Calculations on neutral He_i in AuNaSe2 (space group P21/c, #14) (periodic cell with 32 atoms) with GGA-PBEsol yield a calculated widest band gap in the vicinity of the Fermi level of 0.915 eV and a calculated HOMO-LUMO gap of 0.915 eV.
With DD-r²SCANH, we obtain for Te_Zn in stannite ZnCu2GeS4 (space group I-42m, #121) (1/5 substitution) a calculated widest band gap in the vicinity of the Fermi level of 1.617 eV and a calculated HOMO-LUMO gap of 1.617 eV. As measured, undoped ZnCu2GeS4 (stannite, I-42m) has a band gap of 2.25 eV (300 K, direct).
Calculations on neutral V_O (site 2 of 3) in ZnCa3O4 (space group Pmn21, #31) (periodic cell with 32 atoms) with LDA yield a calculated widest band gap in the vicinity of the Fermi level of 1.458 eV and a calculated HOMO-LUMO gap of 1.458 eV.
With HSE06+D3(BJ), we obtain for Se_O (site 2 of 4) in BiIO4 (space group Pca21, #29) (1/16 substitution) a calculated widest band gap in the vicinity of the Fermi level of 2.808 eV and a calculated HOMO-LUMO gap of 2.808 eV. Experimentally, undoped BiIO4 (Pca21) has an optical gap of 3.2 eV (powder, indirect, hydrothermal 24 h, 30 nm crystallites, diffuse reflectance Tauc plot).
Calculations on Cd4CsP3 (space group P4/mmm, #123) with HSE yield a calculated widest band gap in the vicinity of the Fermi level of 1.190 eV and a calculated HOMO-LUMO gap of 1.190 eV.
With B3LYP, we obtain for P_N in NiBa3N2O (space group P4/mmm, #123) (1/8 substitution) (remark: doubtful: the cells may be in different spin or electronic states, so their differences needn't come from the stated change) a calculated widest band gap in the vicinity of the Fermi level of 1.903 eV, a calculated HOMO-LUMO gap of 1.903 eV and a cell spin magnetic moment of 4 μB.
With r²SCAN+rVV10, we obtain for CrLiRbO4 (space group P63, #173) a calculated widest band gap in the vicinity of the Fermi level of 3.261 eV and a calculated HOMO-LUMO gap of 3.261 eV.
Calculations on Cu2MgSiSe4 (space group Pmn21, #31) with MN12-SX yield a calculated widest band gap in the vicinity of the Fermi level of 2.214 eV and a calculated HOMO-LUMO gap of 2.214 eV.
With HSE, we obtain for zircon-type ScAsO4 (space group I41/amd) a calculated widest band gap in the vicinity of the Fermi level of 5.848 eV and a calculated HOMO-LUMO gap of 5.848 eV.
With HSE, we obtain for Lu2CaPo4 (space group P2/m, #10) a calculated widest band gap in the vicinity of the Fermi level of 1.089 eV and a calculated HOMO-LUMO gap of 1.089 eV.
Calculations on Sb_Hg in HgMg2S3 (space group Fdd2, #43) (1/4 substitution) with r²SCAN+D3(BJ)-ATM yield a calculated widest band gap in the vicinity of the Fermi level of 0.856 eV and a calculated HOMO-LUMO gap of 0.856 eV.
With B3LYP, we obtain for ordered GaAs0.625Sb0.375 (space group Pmm2, #25) a calculated widest band gap in the vicinity of the Fermi level of 0.840 eV and a calculated HOMO-LUMO gap of 0.840 eV.
Calculations on C_Zn in Zn2SiO4 (space group I-42d, #122) (1/8 substitution) with LDA yield a calculated widest band gap in the vicinity of the Fermi level of 1.130 eV and a calculated HOMO-LUMO gap of 1.130 eV. In the lab, undoped Zn2SiO4 (willemite, R-3) shows a band gap of 5.4 eV.
Calculations on neutral V_Ni in NiPd3S4 (space group P42/m, #84) (periodic cell with 32 atoms) with HSE yield a calculated widest band gap in the vicinity of the Fermi level of 0.399 eV, a calculated HOMO-LUMO gap of 0.000 eV and a largest atomic spin magnetic moment of 0.000 μB.
With HSE, we obtain for Sc_Ba in Cu2BaO2 (space group I41/amd, #141) (1/6 substitution) a calculated widest band gap in the vicinity of the Fermi level of 1.931 eV and a calculated HOMO-LUMO gap of 0.000 eV.
With HSE, we obtain for Zn3Cd2Mg3Se8 (space group Pm, #6) a calculated widest band gap in the vicinity of the Fermi level of 2.336 eV and a calculated HOMO-LUMO gap of 2.336 eV.
With HSE, we obtain for neutral Te_Hg in InHg2RbTe4 (space group I222, #23) (periodic cell with 32 atoms) (remark: doubtful) a calculated widest band gap in the vicinity of the Fermi level of 0.485 eV.
With HLE17, we obtain for ZnCd2Se3 (space group P3m1, #156) a calculated widest band gap in the vicinity of the Fermi level of 1.553 eV and a calculated HOMO-LUMO gap of 1.553 eV. In the lab, ZnCd2Se3 (alloy, P63mc) shows a band gap of 1.99 eV (295 K, photoluminescence).
Calculations on Se_In in thortveitite-type In2Si2O7 (1/6 substitution) with HSE (remark: doubtful) yield a calculated widest band gap in the vicinity of the Fermi level of 2.120 eV.
With r²SCAN, we obtain for GaIn2P3 (space group Pmm2, #25) a calculated widest band gap in the vicinity of the Fermi level of 1.225 eV and a calculated HOMO-LUMO gap of 1.225 eV.
Calculations on Y substituting for Ti in TiO2-II (space group Pbcn) (1 in 8) with HSE yield a calculated widest band gap in the vicinity of the Fermi level of 2.809 eV, a calculated HOMO-LUMO gap of 0.799 eV, a cell spin magnetic moment of 1 μB and a largest atomic spin magnetic moment of 0.425 μB. Experiment gives TiO2 (Pbcn) a band gap of 3.18 eV (powder, nanostructure, valence-loss EELS and UV-VIS diffuse reflectance).
With r²SCAN+D3(BJ), we obtain for Sb_Bi in Bi4Cu3La3 (space group I-43d, #220) (1/16 substitution) a calculated widest band gap in the vicinity of the Fermi level of 0.444 eV and a calculated HOMO-LUMO gap of 0.444 eV.
With HSE, we obtain for a neutral P vacancy (site 2 of 2) in Ga5P3As2 (space group Imm2) (50-atom cell) a calculated widest band gap in the vicinity of the Fermi level of 0.480 eV, a calculated HOMO-LUMO gap of 0.403 eV, a cell spin magnetic moment of 1 μB and a largest atomic spin magnetic moment of 0.185 μB. In experiments on undoped GaAs0.4P0.6 (alloy, F-43m), the band gap is 2.1 eV (300 K).
Calculations on Sb_Te (10-fold site) in PbTl4Te3 (space group I4/mcm, #140) (16.7% Sb doping) with r²SCAN+rVV10 (remark: doubtful: the moment doesn't fit the electron count, so bands are partly filled on this k-mesh) yield a calculated widest band gap in the vicinity of the Fermi level of 0.382 eV and a calculated HOMO-LUMO gap of 0.000 eV. In experiments on undoped PbTl4Te3 (tetragonal, I4/mcm), the band gap is 0.19 eV (single crystal, ellipsometry / UV-vis diffuse reflectance).
Calculations on Li2CsH6N3 (space group Cmcm, #63) with HSE03 yield a calculated widest band gap in the vicinity of the Fermi level of 3.350 eV and a calculated HOMO-LUMO gap of 3.350 eV.
With HSE, we obtain for P substituting for S (next to 3 Ba, 1 Ca and 2 Sr) in Ba2SrCaS4 (space group P2/m) (1 in 16) (remark: doubtful) a calculated widest band gap in the vicinity of the Fermi level of 1.221 eV.
With B1WC, we obtain for Cl_B (site 2 of 4) in β-B3Si (1/48 substitution) (remark: doubtful) a calculated widest band gap in the vicinity of the Fermi level of 0.951 eV. In experiments on undoped B3Si (Imma), the band gap is 2.0 eV (diffuse reflectance).
Calculations on orthorhombic VLaO3 with HSE (remark: not the ground state) yield a calculated widest band gap in the vicinity of the Fermi level of 2.423 eV, a calculated HOMO-LUMO gap of 2.423 eV and a largest atomic spin magnetic moment of 1.624 μB. When it is measured, the band gap is 1.1 eV (optical spectroscopy) and the ordered moment is 1.3 μB (distorted perovskite, for V, neutron scattering).
With r²SCAN+D4, we obtain for Ga10Al6PSe13S2 (space group Pm) (close pair) a calculated widest band gap in the vicinity of the Fermi level of 0.251 eV and a calculated HOMO-LUMO gap of 0.000 eV.
Calculations on a neutral Cl vacancy in ReOCl4 (space group I4) (30-atom cell) with r²SCAN+rVV10 yield a calculated widest band gap in the vicinity of the Fermi level of 0.761 eV and a calculated HOMO-LUMO gap of 0.761 eV.
Calculations on Ga2In2ScN5 (space group R3m, #160) with DD-RSH-CAM yield a calculated widest band gap in the vicinity of the Fermi level of 1.753 eV and a calculated HOMO-LUMO gap of 1.753 eV.
Calculations on double perovskite OsScCa2O6 with HSEsol (remark: not the ground state) yield a calculated widest band gap in the vicinity of the Fermi level of 1.645 eV, a calculated HOMO-LUMO gap of 1.645 eV and a largest atomic spin magnetic moment of 1.643 μB.